First-principles data

According to HSE06, the (001) monoclinic MnGeO3 surface (5.2 Å thick layer) (remark: not the ground state) has a net magnetic moment μ of 1.0 μ_B/atom.
According to TASK, K2CoF6 in No. 225 has a net magnetic moment μ of 0.6 μ_B/atom.
According to HSE06, HfZrRuCo in No. 216 has a net magnetic moment μ of 0.3 μ_B/atom.
At the N12 level, Ta3VPt8Ni4 in No. 23 shows a net magnetic moment μ of 0.0 μ_B/atom.
According to BEEF-vdW, the (110) surface of CrRuIrGa in F-43m (8.4 Å film) (remark: not the ground state) has a net magnetic moment μ of 0.5 μ_B/atom.
At the r²SCAN level, a (110)-cut slab of VRu (about 13 Å thick, with cobalt in place of the outermost ruthenium) shows a net magnetic moment μ of 0.5 μ_B/atom.
According to LDA, NiAlS2 in No. 122 has a net magnetic moment μ of 0.2 μ_B/atom.
At the r²SCAN+rVV10 level, the (11-20) Cs2NaMnH6 surface in No. 164 (6.2 Å thick layer) shows a net magnetic moment μ of 0.2 μ_B/atom.
At the BEEF-vdW level, Mn2Ga5 in No. 127 shows a net magnetic moment μ of 0.6 μ_B/atom. As measured, Mn2Ga5 (P4/mbm) has a saturation moment per atom of 0.3871 μB (magnetisation measurement).
At the GGA-PBEsol level, the (010) Ba2CoN2 surface in No. 12 (11.2 Å thick layer) shows a net magnetic moment μ of 0.3 μ_B/atom.
At the r²SCAN-L level, Ta2NiS4 in No. 164 shows a net magnetic moment μ of 0.2 μ_B/atom.
According to GGA-PBEsol, K2MnI2Cl4 in No. 139 has a net magnetic moment μ of 0.3 μ_B/atom.
At the HSE06 level, CrGaS3 in No. 36 shows a net magnetic moment μ of 0.6 μ_B/atom.
At the GGA-PBEsol level, FeRuZn6 in Cmcm (remark: not the ground state) shows a net magnetic moment μ of 0.2 μ_B/atom.
At the HSE06 level, the (001) VOF surface in No. 92 (4.6 Å thick layer) shows a net magnetic moment μ of 0.7 μ_B/atom.
According to r²SCAN, the (110) surface of Mn3Fe3Ni4 in P4/mmm (3.5 Å film) has a net magnetic moment μ of 2.4 μ_B/atom.